Simulation summary

When Ti₅C₂N₃ in Immm, No. 71 is calculated with SevenNet-0 (machine-learned potential), the ΔHf is -1.5 eV per atom.
We ran PBEsol on TiSi₂C₃ in Cmc2₁, No. 36 and found that its ΔHf is -0.2 eV per atom.
We ran SOGGA on Ir₂Ru₃Sc₆ in Immm, No. 71 and found that its ΔHf is -0.6 eV per atom.
When TlAlIn₆La₈ in Fmm2, No. 42 is calculated with PET-MAD-S 1.6 (machine-learned potential), the ΔHf is -0.6 eV per atom.
When VCuIn₂S₄ in Amm2, No. 38 is calculated with r2SCAN, the ΔHf is -0.6 eV per atom.
When Y4V3GaO12 in P-1 is calculated with PBEsol, the ΔHf is -3.0 eV per atom.
We ran OFR2 on LuTe in P6̄m2, No. 187 and found that its ΔHf is -1.2 eV per atom.
We ran r²SCAN+rVV10 on In₅Au₈Ni in Amm2, No. 38 (remark: doubtful: it includes the strain energy of another functional's geometry) and found that its ΔHf is -0.1 eV per atom.
When Al₄Cu₃Ru in P4/mmm, No. 123 is calculated with MACE-MPA-0 (machine-learned potential), the ΔHf is -0.4 eV per atom.
We ran HSE06 on CuAu₃Mn in C2/c, No. 15 (remark: doubtful: it includes the strain energy of another functional's geometry) and found that its ΔHf is -0.2 eV per atom.
We ran HSE06 on zircon-type USiO₄ (remark: doubtful: it includes the strain energy of another functional's geometry) and found that its ΔHf is -3.4 eV per atom. Measurements on it find a formation enthalpy of -1970 kJ/mol (powder, 298 K, oxide melt solution calorimetry).
When AlPd₂Si in P2₁/c, No. 14 is calculated with r²SCAN+SOC (remark: doubtful: it includes the strain energy of another functional's geometry), the ΔHf is -0.7 eV per atom.
We ran PBEsol on ZnAg₂GeSe₄ in Pmn2₁, No. 31 and found that its ΔHf is -0.3 eV per atom.
We ran RPA@r²SCAN on Hf₂Si in P6̄2m, No. 189 and found that its ΔHf is -0.6 eV per atom. In the lab, Hf2Si (I4/mcm) shows a formation enthalpy of -190 kJ/mol (298 K).
We ran PBEsol on InAuNiPd in Pmmm, No. 47 and found that its ΔHf is -0.3 eV per atom.
We ran vdW-DF-cx on MoTlOF2 in P4/mmm (remark: doubtful) and found that its ΔHf is -1.7 eV per atom.